Calculated properties

Calculations on Nb₇V₈AsO₃₂ (P1, triclinic) with r²SCAN+U (remark: the magnetic order is undecided) yield a magnetic moment per atom of 0.17 μ_B/atom.
With r²SCAN, we obtain for Ta₅W₁₇GeSb (I4mm, tetragonal) a mean atomic volume of 16.9 Å³ per atom.
With r²SCAN+rVV10, we obtain for Al7As3P2S3 (Pmc21) a bulk modulus B0 of 62 GPa.
With HSE, we obtain for LiHg₂AlO₄ (P2/c, monoclinic) a calculated Eg of 3.30 eV.
With r²SCAN+rVV10, we obtain for ordered KBiTe₀.₈S₁.₂ (P1̄, triclinic) a G of 21 GPa and a Young's modulus of 54 GPa.
Calculations on Rb₂TeO₄ (C2/m, monoclinic) with r²SCAN yield a formation energy from the elements of -1.51 eV/atom.
With r²SCAN, we obtain for Ta3AlC (Cmcm) an equilibrium crystal shape (ECS) elongation of 1.06, a flatness of the equilibrium crystal habit of 1.07, a surface area fraction of the dominant form on the equilibrium crystal shape of 42 %, an area-averaged γ of the equilibrium crystal shape (ECS) of 2.58 J/m2, a nanoparticle formation energy (size 5 nm) of -0.202 eV/atom and a degree of sphericity of the equilibrium crystal habit of 0.92.
With r²SCAN, we obtain for Sc3Sb3N2 (P-3m1) a mean atomic volume of 18.6 Å³ per atom.
With r²SCAN+D4, we obtain for MoTe₂ (R32, rhombohedral) a formation energy from the elements of -0.29 eV/atom. Experiment gives MoTe2 (P21/m) a formation enthalpy of -84 kJ/mol (powder, 298.15 K, quoted from O'Hare and Hope).
Calculations on orthorhombic perovskite SrZrO₃ (Pnma, orthorhombic) with r²SCAN yield a density ρ of 5.42 g/cm³, a ΔE vs. competing phases of -38 meV atom⁻¹ and a cohesive energy of 6.79 eV/atom. In the lab, it shows a density of 5.48 g/cm³.
With r²SCAN, against HSE06's band edges, we obtain for B_Si in SrSiN₂ (P2₁/c, monoclinic) a dopant acceptor ionization energy EA − EV of 0.91 eV and an energy separation between the deepest defect level and the nearest band edge of 0.91 eV.
Calculations on RbBa₄Nb₁₃O₂₂ (I4mm, tetragonal) with r²SCAN, for its lowest face yield a γs of 0.32 J/m2 and a Φ of 1.30 eV.
With HSE, we obtain for K₂ZnSi₄ (P4̄m2, tetragonal) a formation energy from the elements of 0.09 eV/atom.
With r²SCAN, we obtain for Ta₅Si₃B (P6₃/mcm, hexagonal) a magnetic moment per atom of 0.00 μ_B/atom.
With HSE, we obtain for GaAsSe (P3m1, trigonal) a calculated Eg of 1.39 eV.
Calculations on Zn₄Fe₂O₇ (C2/m, monoclinic) with r²SCAN+U, with faces that a learned potential relaxed and DFT didn't yield a formation energy of a 5 nm nanoparticle from MLIP-relaxed slabs (no DFT relaxation) of -1.468 eV/atom.
Calculations on K₂MgGe (Cmcm, orthorhombic) with r²SCAN yield a density ρ of 2.09 g/cm³, a ΔE vs. competing phases of 43 meV atom⁻¹ and a cohesive energy of 1.99 eV/atom.
Calculations on CaBi₆S₉(0001) (P3̄1m, trigonal) with r²SCAN (remark: on (0001), next to Bi) yield an activation barrier Ea for dissociative adsorption of CO₂(g) calculated with the r2SCAN functional of 1.12 eV, a ΔE‡_diss(CO₂*, r²SCAN) of 1.35 eV and a DFT-r2SCAN transition-state energy for bond cleavage in CO₂ of 1.12 eV.
With r²SCAN+rVV10, we obtain for CsPaN2 (R-3m) a density ρ of 8.19 g/cm³ and a cohesive energy of 5.69 eV/atom.
With HSE, we obtain for Cu₂TiO₃ (Fd3̄m, cubic) a calculated Eg of 1.10 eV.
With r²SCAN, we obtain for Li₂CuPSe₄ (I4̄, tetragonal) a mean atomic volume of 22.1 Å³ per atom.
With r²SCAN, we obtain for Sc(SH)S (P3m1, trigonal) a mean atomic volume of 18.9 Å³ per atom.
Calculations on Lu₂CuGa₃(101̄3) (P3m1, trigonal) with r²SCAN yield an E_surf of 1.43 J/m2.
With r²SCAN, we obtain for the (310) surface of TiGe2O6 (Pnnm) an E_surf of 0.98 J/m2.